According to r2SCAN, CaLaCu2O4 (I4/mmm) has a mass per unit volume of 6.07 g/cm³, an energy relative to competing phases of 75 meV per atom, a cohesive energy Ec of 5.33 eV/atom and a N(EF) of 0.14 per eV per atom. At the HSEsol level, YTiWO5N (Pna2_1) shows a calculated bandgap energy of 3.44 eV. At the HSE06 level, Be2Si9S20 (I-42m) shows an atomic volume of 24.0 A^3/atom. According to r2SCAN, MoN (P-6m2) has an atomic volume of 10.0 A^3/atom. Measurements on MoN (P63mc) find a volume of 10.01 Å³/atom (diffraction).